Simulation summary

| Crystal | Space group | Case | Functional | Result | expt. |
|---|---|---|---|---|---|
| trigonal In2GaAlP4 | P3m1 | under 8 GPa | optB88-vdW | calculated smallest direct gap 0.822 eV | - |
| MgTiRhGa | F-43m | - | DFT-HSE06 | calculated smallest direct gap 1.858 eV; hole mass (harmonic mean over directions) 0.774 m_e | - |
| Cs2SrCdCl6 | Fm-3m | +1.6% biaxial strain in the (110) plane | DFT-HSE06 | calculated smallest direct gap 5.451 eV; energy relative to the unstrained cell 2.417 meV/atom; mean in-plane stress, positive in tension 0.631 GPa | - |
| tetragonal CdHgS2 | P-4m2 | under 8 GPa | DFT-PBEsol | calculated smallest direct gap 0.345 eV | - |
| orthorhombic sulfur | Cmcm | under 6 GPa | r2SCAN+D3(BJ) | calculated smallest direct gap 1.065 eV | - |
| trigonal Cd6S2SeTe3 | P3m1 | - | M06-2X | calculated smallest direct gap 3.099 eV | - |
| MoTe2 | P-6m2 | - | DFT-HSE06 | calculated smallest direct gap 1.430 eV | MoTe2 (P63/mmc): smallest direct gap = 1.03 eV (room-temperature photoluminescence) |
| monoclinic fluorosulfuryl azide | Cc | under 0.5 GPa | HSE03 | calculated smallest direct gap 5.863 eV | - |